Computed values

r2SCAN run on Li2CdSiSe4 [#82] (remark: without LO-TO splitting) finished: top optical phonon = 411 cm⁻¹
PBEsol+DMFT run on WCr2O8 [#164] finished: calculated band gap = 0.00 eV
r2SCAN+SOC run on BaYPd2Ga2 [P-3m1] finished: energy of formation = -0.80 eV per atom
rMS-RPBEl run on WHfVO6 [P312] (remark: not the ground state) finished: volume = 11.3 Å³ per atom
PBEsol run on CrAs2 [#58] (remark: not the ground state) finished: energy of formation = -0.11 eV per atom
PET-MAD-S 1.6 (machine-learned potential) run on Al3ZnP2 [#12] finished: bulk modulus = 79 GPa
HSE06 run on Na4Cd2S2TeSe [#8] (remark: doubtful: it includes the strain energy of another functional's geometry) finished: energy of mixing from Na2CdSTe and Na2CdSSe in the P3m1 structure = 2.829 meV/atom
PBEsol run on Mo4N3 [R-3m] finished: volume = 10.7 Å³ per atom
optPBE-vdW run on AgIn3As2S2 [#115] finished: volume = 27.8 Å³ per atom
LDA run on RbScTeSe [#1] (remark: doubtful: it includes the strain energy of another functional's geometry) finished: energy of mixing from RbScTe2 and RbScSe2 in the R-3m structure = 16.39 meV/atom
PBEsol run on Sr2CaLaIr [#123] finished: energy of formation = -0.16 eV per atom
PBEsol run on rock-salt SrO [Fm-3m], +1% uniaxial strain along [110] finished: volume = 16.9 Å³ per atom [expt.: unstrained SrO (Fm-3m): volume 17.19 Å³/atom (298 K, diffraction)]
PBEsol run on A15 Cr3Pt, at a pressure of 3 GPa finished: density of states within about 0.2 eV of the Fermi level = 1.453 states/eV per atom
PBEsol run on LaIrH6 [R-3m], -1.2% biaxial strain in the (11-20) plane finished: lowest optical phonon at the zone centre (negative if imaginary) = 76.75 cm⁻¹, mean electronic relative permittivity = 7.506, long-wavelength refractive index (mean over directions) = 2.740
HSEsol run on MgSeO4 [#82] finished: mean electron mass = 0.61 electron masses
LAK run on Ta2AgCu [#99] finished: energy of formation = 0.31 eV per atom